LDA gives ZnSiN2 (R-3m) (uniaxial [11-20] strain of +1%) a volume of 8.4 Å³ per atom. As measured, Cr3Si (Pm-3n) has a volume of 11.81 Å³/atom (diffraction). PET-OMAD-S (machine-learned potential) predicts that Cr3Si (Pm-3n) has a volume of 11.1 Å³ per atom. vdW-DF2 predicts that HgInBr (F-43m) has a volume of 41.4 Å³ per atom. HSE06 gives ScAlF6 (Fm-3m) a volume of 13.9 Å³ per atom. In experiments on TaNi3 (Pmmn), the volume is 12.34 Å³/atom (diffraction). SevenNet-0 (machine-learned potential) gives TaNi3 (P63/mmc) a volume of 12.3 Å³ per atom. SevenNet-l3i5 (machine-learned potential) predicts that RhNi2Al3 (P-3m1) has a volume of 12.7 Å³ per atom. r2SCAN+SOC predicts that Co2Sn3Pb (Fmm2) (at 4 GPa) has a volume of 18.0 Å³ per atom. PBEsol gives Zn6Te5Se (Cm) a volume of 26.9 Å³ per atom. HSE12s gives LaAg2Al3 (P6/mmm) a volume of 20.0 Å³ per atom. r2SCAN predicts that SrCa3Ge4 (Cm) has a volume of 25.7 Å³ per atom. PET-OMAD-S+D3(BJ) (machine-learned potential) gives InGa4PAs4 (R3m) a volume of 22.5 Å³ per atom. In the lab, SbTaO4 (Pnna) shows a volume of 13.37 Å³/atom (diffraction). r2SCAN gives SbTaO4 (Cmc21) a volume of 13.8 Å³ per atom. PBEsol gives BaLu2O4 (Cmcm) a volume of 14.7 Å³ per atom. r2SCAN predicts that Ga3PAs2 (I-4m2) (-1.2% (001) biaxial strain) has a volume of 21.6 Å³ per atom. AM05 gives Ca2MgSi3 (R-3m) a volume of 19.4 Å³ per atom. LDA predicts that ZrSn2Se4Te2 (P3m1) (+1.5% (0001) biaxial strain) has a volume of 26.6 Å³ per atom. In experiments on TaCo3 (Pm-3m), the volume is 12.36 Å³/atom (diffraction). EAM (force field) gives TaCo3 (Fmmm) a volume of 12.3 Å³ per atom. PBEsol predicts that Ta3Al (Cmcm) has a volume of 17.0 Å³ per atom. Experimentally, unstrained WO3 (P21/c) has a volume of 13.22 Å³/atom (diffraction). r2SCAN+rVV10 gives WO3 (P-421m) (-0.75% biaxial strain in the (100) plane) a volume of 13.4 Å³ per atom. PBEsol predicts that Zn4AsPN6 (Cm) has a volume of 10.9 Å³ per atom. In the lab, unstrained SnO2 (P42/mnm) shows a volume of 11.92 Å³/atom (diffraction). HSE06 gives rutile SnO2 (+0.75% (100) biaxial strain) a volume of 12.1 Å³ per atom. rigid-ion Morse (force field) predicts that Sr2GeO4 (Ama2) (-3% (010) biaxial strain) has a volume of 16.1 Å³ per atom. r2SCAN predicts that InAl5As3P3 (P3m1) (-2% (0001) biaxial strain) has a volume of 21.9 Å³ per atom. WC gives InAl3Sb2As2 (R3m) a volume of 27.8 Å³ per atom.